Calculated properties

Within HSE, orthorhombic zirconium lead oxide (ZrPb3O8) [C222] is found to have an atomic volume of 15 Å3/atom.
Within PET-OMat-S (machine-learned potential), rhombohedral Pb3Sn2S2Se3 [R3m] is found to have an atomic volume of 28 Å3/atom.
Within GGA-PBEsol, CaMgS2 [P4/mmm] (+2.4% biaxial strain in the (001) plane) is found to have an atomic volume of 21 Å3/atom.
Within r²SCAN, orthorhombic Ti2Ru5Ir intermetallic [Amm2] is found to have an atomic volume of 14 Å3/atom.
Within r2SCAN+rVV10, WZrS2Se2 [P3m1] (+0.8% biaxial strain in the (0001) plane) is found to have an atomic volume of 22 Å3/atom.
cubic Ba2ScSbO6 [Fm-3m] was studied in HSE, where its atomic volume equals 14 Å3/atom.
rhombohedral Cd4Zn3S6Se [R3m] (under 3 GPa pressure) was studied in Stillinger-Weber (force field), where its atomic volume equals 22 Å3/atom.
trigonal Sr2Au intermetallic [P-3m1] was studied in r2SCAN+SOC, where its atomic volume equals 42 Å3/atom.
Within vdW-DF3-opt2, Sr5CaGeO8 [Immm] is found to have an atomic volume of 16 Å3/atom.
Within r2SCAN+SOC, hexagonal Nb6CN5 [P-6m2] is found to have an atomic volume of 11 Å3/atom.
VGaRu2 [P4/mmm] was studied in LDA, where its atomic volume equals 13 Å3/atom.
Within r²SCAN, rhombohedral strontium indium phosphide (SrIn2P2) [R-3m] is found to have an atomic volume of 26 Å3/atom. Experiment gives SrIn2P2 (P63/mmc) a volume of 25.86 Å³/atom (90 K, diffraction).
Within WC, monoclinic BaHBrCl [Pm] (ε_biax = +1% in the (001) plane) is found to have an atomic volume of 26 Å3/atom.
4H-Ag [P63/mmc] (-2.4% uniaxial strain along [11-20]) was studied in MACE-MPA-0 (machine-learned potential), where its atomic volume equals 18 Å3/atom. Experimentally, unstrained Ag (P63/mmc) has a volume of 18.04 Å³/atom (diffraction).
Within HISS, Ti2VSi2 [P4/mbm] (+1% uniaxial strain along [110]) is found to have an atomic volume of 14 Å3/atom.
monoclinic yttrium oxysulfide (Y2O2S) [C2/c] was studied in r²SCAN, where its atomic volume equals 17 Å3/atom.
cubic yttrium iron antimonide (Y3FeSb) [Pm-3m] was studied in LDA, where its atomic volume equals 24 Å3/atom.
Within GGA-PBEsol, TiOsGa2 [F-43m] is found to have an atomic volume of 14 Å3/atom.
orthorhombic iridium germanide (IrGe2) [Pnnm] was studied in HSE12s, where its atomic volume equals 17 Å3/atom.
In3GaPSb3 [R3m] (at 2 GPa) was studied in HSEsol, where its atomic volume equals 29 Å3/atom.
LaCu2In3 [P6/mmm] was studied in MACE-MPA-0 (machine-learned potential), where its atomic volume equals 22 Å3/atom.
Within PET-MAD-S 1.6 (machine-learned potential), tetragonal zirconium platinum gallium antimonide (Zr2Pt2GaSb) [I-42d] is found to have an atomic volume of 21 Å3/atom.
monoclinic ZrPtSe2Te2 [Cm] was studied in HSE06+D3(BJ), where its atomic volume equals 24 Å3/atom.
orthorhombic ordered RbCuS0.5Se0.5 [Amm2] was studied in r²SCAN, where its atomic volume equals 32 Å3/atom.